PBEsol predicts that B2 AlIr has a V/N of 13.4 Å3/atom. r²SCAN gives CdGeO3 (R-3c) (under biaxial strain of +2% in the (0001) plane) a V/N of 10.7 Å3/atom. In experiments on unstrained CdGeO3 (C2/c), the volume is 12.98 Å³/atom (diffraction).